compound	symmetry	case	functional	result	measured
trigonal LaMnO6Sb	#149	-	MS0	largest local spin magnetic moment μ_spin 2.727 Bohr magnetons	-
TiMoHfC3	P3m1	-	optB88-vdW	formation energy from the elements -0.2 eV atom⁻¹	-
triclinic MoNb2Ni3Ru3W3	#2	-	PET-OMat-S (machine-learned potential)	bulk modulus 247 GPa	-
Ca2Sn3Al	P1	-	r2SCAN	atomic volume 27 Å³/atom	-
tetragonal BMgN2Na	#119	-	PBEsol	calculated smallest direct gap 2.796 eV	-
monoclinic As8GeSe8Sn7	#3	under an applied pressure of 1 GPa	rVV10	atomic volume 29 Å³/atom	-
orthorhombic NiRhW2	#25	-	HSE06	formation energy from the elements 0.0 eV atom⁻¹	-
omega-phase zirconium	-	-	PBEsol	atomic volume 22 Å³/atom	Zr (Im-3m): volume = 23.72 Å³/atom (diffraction)
Cd4ZnS4Se	R3m	-	LDA	formation energy from the elements -0.7 eV atom⁻¹	-
tetragonal Hg3SSe2	#119	keeping the Cd3SSe2 lattice	PBEsol	wavenumber of the lowest-lying optical phonon at the Brillouin zone centre (negative if imaginary) 15.47 cm^-1	-
monoclinic Br2I2MoO	#12	(001) biaxial strain, ε = +0.75%	MS-PBEl	D(E) averaged from about 0.2 eV below to about 0.2 eV above EF 0.267 states/eV per atom	-
triclinic Ag2AlInS3Se	#1	-	r2SCAN+D4	mean high-frequency relative permittivity 6.077; polarization-averaged long-wavelength refractive index 2.465	-